Computed values

MnFePtNi$_5$ (P4/mmm), under biaxial strain of -2% in the (100) plane by PET-OMat-S (machine-learned potential) -> volume 11.5 Å³/atom
Fe5Co3 (Im-3m), +1.5% biaxial strain in the (111) plane by EAM (force field) -> volume 11.7 Å³/atom
CaMgFeH$_6$ (F$\bar{4}$3m), under biaxial strain of -0.75% in the (110) plane by DFT-LDA -> volume 7.8 Å³/atom
Cu$_2$CdSnO$_4$ (C2/m), under biaxial strain of -1.5% in the (001) plane by GGA-PBEsol -> volume 13.7 Å³/atom
Ba2CaTi3O9 (Cmmm) by rigid-ion Morse (force field) -> volume 12.4 Å³/atom
Ge$_2$CO$_6$ (C222) by PBEsol+D3 -> volume 13.0 Å³/atom
m-ZrO$_2$, under biaxial strain of +1% in the (001) plane by PET-OMat-S (machine-learned potential) -> volume 12.2 Å³/atom [expt.: unstrained ZrO2 (P21/c): volume = 11.70 Å³/atom (diffraction)]
Mg3HgO4 (Cmmm), -1.5% biaxial strain in the (100) plane by SCAN -> volume 10.5 Å³/atom
Ga3AlP4 (Cm), +1% biaxial strain in the (010) plane by GFN1-xTB (tight binding) -> volume 22.5 Å³/atom
Ga$_8$Te$_3$Se$_3$S$_2$ (P3m1) by PBE+D3(BJ) -> volume 25.9 Å³/atom
AlGa$_3$As$_2$Sb$_2$ (P1) by GGA-PBE -> volume 27.0 Å³/atom
Pb2FeTaO6 (Fm-3m), +2% uniaxial strain along [111] by r²SCAN (remark: not the ground state) -> volume 12.9 Å³/atom
PtNi5 (Pmmm) by EAM (force field) -> volume 11.3 Å³/atom
S (P3$_2$21), pressure: 1.5 GPa by revPBE+D3 -> volume 21.7 Å³/atom [expt.: S (Fddd) at ambient pressure: volume = 25.78 Å³/atom (diffraction)]
EuAgO$_2$ (R$\bar{3}$m) by GGA-PBE -> volume 17.9 Å³/atom
Zr$_5$TiN$_6$ (C2/m), ε_[001] = +1.5%, uniaxial by GGA-PBEsol -> volume 11.5 Å³/atom
klockmannite CuSe (P63/mmc) by r²SCAN -> volume 19.9 Å³/atom [expt.: volume = 19.31 Å³/atom (diffraction)]
TaNb$_3$Mo$_2$ (P$\bar{3}$m1) by PET-MAD-S 1.6 (machine-learned potential) -> volume 17.2 Å³/atom
anti-CdCl2-type Cs$_2$O, under biaxial strain of +2% in the (0001) plane by GGA-PBEsol -> volume 34.6 Å³/atom [expt.: unstrained Cs2O (R-3m): volume = 33.10 Å³/atom (diffraction)]
SiSn (P6$_3$mc) by optB88-vdW -> volume 28.6 Å³/atom
Co$_4$GeSi$_3$ (R3), ε_[11$\bar{2}$0] = +2%, uniaxial by GGA-PBEsol -> volume 11.1 Å³/atom
GaAlAsSb (Pmm2) by DFT-LDA -> volume 25.1 Å³/atom
FeMn$_2$ (P$\bar{3}$m1) by MEAM (force field) -> volume 12.2 Å³/atom
Ba2SnO4 (I4/mmm) by vdW-DF -> volume 17.9 Å³/atom [expt.: volume = 16.17 Å³/atom (diffraction)]